First-principles data

1. Ba8Sr7CaTi16O48 (No. 139): r2SCANh calculated E_g^SOC 3.04 eV, calculated density 5.59 g cm⁻³, energy relative to the most stable decomposition products 10 meV/atom
2. Ag2HgGeTeS3 (No. 1): derived from a search for surface states (r2SCAN+rVV10) (remark: may differ on a face or cut of like energy; a learned potential puts a cut that couldn't be used 0.12 J/m² lower) semi-local surface gap normalised to the bulk value, E_g,surf/E_g,bulk 67 %
3. PrPdAu (C2/m): DFT (r2SCAN) calculated density 11.03 g cm⁻³, energy relative to the most stable decomposition products 19 meV/atom, density of states at the Fermi level 0.53 per eV per atom
4. K2SrIn7 (No. 63): DFT (r2SCAN) volume 30 Å3/atom
5. TaW2B4 (No. 71): DFT (r2SCAN) net magnetization 0.0 Bohr magnetons per atom
6. InAsO3 (No. 62): DFT (r2SCAN) G 61 GPa, Young's modulus 157 GPa
7. In5As3Se3 (110) surface (No. 25): DFT (r2SCAN) (remark: on (110), C next to In, H to In and Se) r2SCAN activation energy for dissociation of adsorbed CH4 1.80 eV, dissociative adsorption barrier of gas-phase CH4 (r2SCAN) 1.659 eV, E_TS for CH4 dissociation in r2SCAN 1.66 eV
8. Sn6SiO8 (No. 186): HSEsol net magnetization 0.0 Bohr magnetons per atom
9. Ag17In9 (No. 8), compare: mixture: PBEsol against the same mixture relaxed again E(compound) − E(competing-phase mixture) in PBEsol -2 meV/atom
10. CaSO4 (calcium sulphate) (No. 180): DFT (r2SCAN) calculated density 2.55 g cm⁻³, energy relative to the most stable decomposition products 13 meV/atom, energy of cohesion 5.11 eV/atom; vs observed: density = 2.58 g/cm³ (α-CaSO4 III (soluble anhydrite)); CaSO4 (Cmcm): cohesive energy = 2887.8 kJ/mol (298 K, enthalpy of atomisation at 298.15 K)
11. Sr2V5O9 (001) surface (No. 123): DFT (r2SCAN) surface energy γ 1.2 J/m^2
12. Pt6Cu5In (No. 12): DFT (r2SCAN) E_f -0.2 eV/atom
13. ZrCuSiAs-type LaZnAsO: DFT (r2SCAN) volume 19 Å3/atom
14. Li2Zn2W2O9 (P-3c1): r2SCAN, for its lowest face E_surf 0.37 J/m^2, surface IP 6.02 eV
15. full-Heusler Na2TlSb: r2SCAN+rVV10 volume 26 Å3/atom
16. In4Se3S2 (40-1) surface (No. 12): r2SCAN+rVV10 surface energy γ 0.4 J/m^2
17. CdZn3S4 (No. 215): r2SCAN+rVV10 particle elongation (Gibbs–Wulff construction) 1, flatness of the Wulff polyhedron 1, dominant facet family's share of the equilibrium crystal shape (ECS) area 98 %, area-weighted mean surface energy from the Wulff construction 0.65 J/m^2, energy of formation of a 5 nm nanocrystal -0.799 eV/atom, sphericity Ψ of the equilibrium particle shape 0.911
18. AuIr7N16 (P1), (11-1) surface: DFT (r2SCAN) surface energy γ 0.7 J/m^2
19. Ba8Sr7Bi8In8ZrO48 (-111) surface (No. 1): DFT (r2SCAN) surface energy γ 1.1 J/m^2
20. YRhO3 (021) surface (No. 62): DFT (r2SCAN) surface energy γ 2.0 J/m^2
21. LaPd (No. 63): DFT (r2SCAN) volume 26 Å3/atom
22. Th2Se5 (Pbcn), Te on Th's site: r2SCAN, against HSE06's band edges acceptor level above the VBM 0.49 eV, deepest defect transition level, from the nearer of the VBM and CBM 0.55 eV
23. Zn2VO4 (Imma), (110) surface: DFT (r2SCAN) surface energy γ 1.0 J/m^2
24. La3MgBi5 (No. 193): DFT (PBEsol) bulk modulus 56 GPa
25. CsSmCdSe3 (No. 63): r2SCAN+rVV10 volume 32 Å3/atom; vs observed: volume = 31.66 Å³/atom (153 K, diffraction)
26. Hg4BeSe5 (No. 82): HSE06+D3 volume 25 Å3/atom
27. CaPtAl6 (001) surface (No. 123): DFT (r2SCAN) surface energy γ 1.1 J/m^2
28. delta-tantalum mononitride, spin polarization neglected: DFT (r2SCAN) volume 11 Å3/atom; vs observed: TaN (P6/mmm): volume = 11.28 Å³/atom (diffraction)
29. Y2ScN3 (No. 164), Cu_i: a hydrogen-like model (on r2SCAN's band mass) (remark: a hydrogen-like estimate) donor level below the CBM 0.00 eV, deepest defect transition level, from the nearer of the VBM and CBM 0.00 eV
30. YB12 (yttrium dodecaboride) (No. 225), (331)-oriented surface: DFT (r2SCAN) surface energy γ 2.8 J/m^2
31. Sr2IrO4 (I41/acd): DFT (r2SCAN) volume 14 Å3/atom; vs observed: volume = 13.89 Å³/atom (diffraction)
32. LiMo2O4 (No. 74): r2SCAN+U calculated density 5.24 g cm⁻³, energy relative to the most stable decomposition products 33 meV/atom